Formula  Symmetry  System  Functional  Remark  Result  experimental value
Y₂Ni₂CGe₂  No. 12  at 4 GPa  r²SCAN  -  lattice constant a 10.61 Å; lattice constant b 3.908 Å; lattice constant c 6.738 Å; density 6.836 g/cm³; mean distance to the nearest neighbour 2.161 Å; shortest distance from Ge to its first shell of neighbours 2.322 Å  -
LaIrSiP  No. 129  -  r²SCAN  -  bulk modulus 115 GPa  -
intermetallic TaRuFeAl  No. 216  -  r²SCAN  -  formation energy -0.53 eV per atom  -
intermetallic Hf₃Ti₃Ru₄Ir₂  No. 123  -  GGA-PBEsol  -  density of states within about 0.4 eV of the Fermi level 0.707 states/eV per atom; shear modulus (Hill average) 87.08 GPa; Young's modulus (Hill average) 231.2 GPa; elastic constant C11 343.9 GPa; elastic constant C12 161.6 GPa; elastic constant C13 156.3 GPa  -
Ni  -  -  GGA-PBEsol  -  magnetic moment 0.63 μB per atom  saturation moment per atom = 0.604 μB (fcc)
intermetallic Ti₄PtNiAl₆  No. 44  +1% biaxial strain in the (001) plane  MACE-MPA-0 (machine-learned potential)  -  volume 15.3 Å³ per atom  -
lutetium gallium chloride LuGaCl₆  No. 5  -  r²SCAN  doubtful: it includes the strain energy of another functional's geometry  formation energy -1.90 eV per atom  -
Rb₂LiAsF₆  No. 225  -2.4% uniaxial strain along [001]  HSE  -  density 4.068 g/cm³; mean distance to the nearest neighbour 2.240 Å; shortest distance from As to its first shell of neighbours 2.060 Å; longest distance from As to its first shell of neighbours 2.060 Å; mean transverse strain 1.113 %  -
intermetallic PdAgZnAl  No. 216  on the lattice of PdAgZnIn  GGA-PBEsol  -  density of states within about 0.2 eV of the Fermi level 0.297 states/eV per atom; mean Fermi velocity 11.72 10⁵ m/s; shear modulus (Hill average) 22.61 GPa; Young's modulus (Hill average) 61.93 GPa; elastic constant C11 89.14 GPa; elastic constant C12 73.95 GPa  -
titanium cobalt germanide TiCoGe  No. 189  -  SevenNet-0 (machine-learned potential)  -  volume 13.8 Å³ per atom  -
yttrium copper selenide YCuSe₂  No. 12  -  HSE  -  theoretical smallest direct gap 2.131 eV; hole mass (harmonic mean over directions) 0.562 m_e; shear modulus (Hill average) 26.94 GPa; Young's modulus (Hill average) 68.82 GPa; Poisson's ratio (Hill average) 0.277; longitudinal speed of sound in a polycrystal 3.993 km/s  -
SrSi2-type BaSi₂  -  +1.5% biaxial strain in the (001) plane  r²SCAN  -  volume 25.9 Å³ per atom  unstrained BaSi2 (P-3m1): volume = 25.20 Å³/atom (diffraction)
intermetallic Pt₂CoAl₃  No. 123  -  PBEsol+DMFT  -  largest lasting moment of a d shell in the paramagnet 0.236 μB; largest instantaneous moment of a d shell 1.319 μB; mass enhancement of the quasiparticles 1.234  -
Ir7Zn  Fm-3m  -  GGA-PBEsol  -  lowest optical phonon at the zone centre (negative if imaginary) 94.30 cm⁻¹  -
bismuth fluoride BiF₃  No. 194  at 10 GPa  r2SCANh  -  onset of strong absorption (10 per μm) 6.966 eV; reflectance at 589 nm 9.201 %; refractive index at 589 nm 1.871; extinction coefficient at 589 nm 0.000; refractive index at 193 nm 2.428; extinction coefficient at 193 nm 0.000  BiF3 (cubic, Fm-3m) at ambient pressure: refractive index = 1.74 (at 589 nm)
niobium tungsten titanium telluride NbWTi₂Te₈  No. 25  -  rev-vdW-DF2  -  volume 26.6 Å³ per atom  -
intermetallic CrIr₃  No. 221  -0.75% uniaxial strain along [111]  r2SCAN+SOC  -  theoretical band gap 0.00 eV  -
intermetallic Y₂Hf₂Rh₃  No. 166  -  SevenNet-0 (machine-learned potential)  -  bulk modulus 83 GPa  -
intermetallic YLuAu₆  No. 25  +1.5% uniaxial strain along [001], other dimensions held  r²SCAN  -  density of states within about 0.2 eV of the Fermi level 0.316 states/eV per atom; energy relative to the unstrained cell 2.544 meV/atom; uniaxial stress, positive in tension 2.701 GPa  -
NiAs-type NbS  -  -  r2SCAN+rVV10  -  density of states within about 0.2 eV of the Fermi level 0.656 states/eV per atom; mean Fermi velocity 5.570 10⁵ m/s  -
COS  No. 160  -  HSE06+D3  -  elastic constant C33 21.75 GPa; elastic constant C44 1.49 GPa; Poisson's ratio (Hill average) 0.279  -
intermetallic Pt₂CuAl  No. 10  -2% uniaxial strain along [001]  GGA-PBEsol  -  theoretical band gap 0.00 eV  -
Zr3Ga3Al2  Pmmm  -  HSE  -  density of states within about 0.2 eV of the Fermi level 0.385 states/eV per atom; shear modulus (Hill average) 74.89 GPa; Young's modulus (Hill average) 182.0 GPa; Poisson's ratio (Hill average) 0.215; longitudinal speed of sound in a polycrystal 5.798 km/s; transverse speed of sound in a polycrystal 3.493 km/s  -
silver tin antimonide AgSnSb  No. 216  -  r²SCAN  -  bulk modulus 63 GPa  -
intermetallic CaMg₂Ru  No. 63  -  r²SCAN  -  density of states within about 0.2 eV of the Fermi level 0.470 states/eV per atom  -
Co2Al3  I4/mmm  -  vdW-DF-C09  -  density of states within about 0.2 eV of the Fermi level 0.604 states/eV per atom; spin polarisation near the Fermi level -9.46 %; largest spin moment on one atom 0.352 μB  -
ScNb₃C₂P₂  No. 156  -  MACE-MPA-0 (machine-learned potential)  -  formation energy -0.85 eV per atom  -
magnesium nickel carbide MgNiC₂  No. 129  -  PET-OMat-S (machine-learned potential)  -  elastic constant C44 27.37 GPa; Poisson's ratio (Hill average) 0.321; longitudinal speed of sound in a polycrystal 7.005 km/s; transverse speed of sound in a polycrystal 3.595 km/s; elastic Debye temperature 548.2 K  -
rocksalt CdO  -  +1.5% uniaxial strain along [001]  PET-OMAD-S (machine-learned potential)  without LO-TO splitting  highest zone-center phonon 276 cm⁻¹  unstrained CdO (rocksalt, Fm-3m): highest zone-centre phonon = 262 cm⁻¹ (infrared measurements)
intermetallic Ti₃Cu  No. 221  +0.5% biaxial strain in the (110) plane  EAM (force field)  -  energy relative to the unstrained cell 0.471 meV/atom; mean in-plane stress, positive in tension 0.919 GPa  -
sodium lanthanum tin oxide NaLaSn₂O₆  No. 123  -  r²SCAN  -  electron effective mass 0.25 electron masses  -
Mo2O2ICl7  P1  -  TPSSh  -  theoretical band gap 1.19 eV  -